Simulation summary

Ga₂Sr₃As₄ (space group C2/c) was studied in r2SCAN, where its calculated band-gap energy equals 1.1 eV.
Within AM05, WVB₂ (space group Amm2) (external pressure of 10 GPa) is found to have a calculated band-gap energy of 0.0 eV.
RhPtMo₂ (space group Pmm2) was studied in HSE06, where its calculated band-gap energy equals 0.0 eV.
Within HSE06, Al₃InP₃As (space group Pmm2) (+1.5% equibiaxial strain in (001), other strain components zero) is found to have a calculated band-gap energy of 2.2 eV.
Within r2SCAN+SOC, LiAu₃Y₄ (space group P4/mmm) is found to have a calculated band-gap energy of 0.0 eV.
Within PBEsol, NbLuO₄ (space group Cmc2₁) is found to have a calculated band-gap energy of 2.9 eV.
Within AM05, alpha-SrSiO₃ is found to have a calculated band-gap energy of 4.8 eV.
ScAlN2 (space group R3m) (at 16 GPa) was studied in HSE06, where its calculated band-gap energy equals 4.3 eV.
Within HSE06, Al₂Ga₃PAs₄ (space group R3m) (-1.6% [11-20] uniaxial strain) is found to have a calculated band-gap energy of 1.9 eV.
Within HSEsol, TiCu₂Ru (space group F-43m) is found to have a calculated band-gap energy of 0.0 eV.
Cd₂PdRb₂Cl₈ (space group C2/m) was studied in optB86b-vdW, where its calculated band-gap energy equals 1.8 eV.
Within rVV10, Bi₂Se₂Te (space group C2/m) is found to have a calculated band-gap energy of 0.5 eV. As measured, Bi2Se2Te (alloy, R-3m) has a band gap of 0.25 eV (ARPES at 10-80 K).
Within r2SCAN, Zn₂MgSeTe₂ (space group Imm2) is found to have a calculated band-gap energy of 2.1 eV.
Within HSEsol, Zn₆Ni₃RhCo₂ (space group Immm) is found to have a calculated band-gap energy of 0.0 eV.
Within PBEsol, SrAl2Te2Se2 (space group Pnc2) is found to have a calculated band-gap energy of 2.0 eV.
Within HISS, Mg₃GeSe₄ (space group I-42m) is found to have a calculated band-gap energy of 1.9 eV.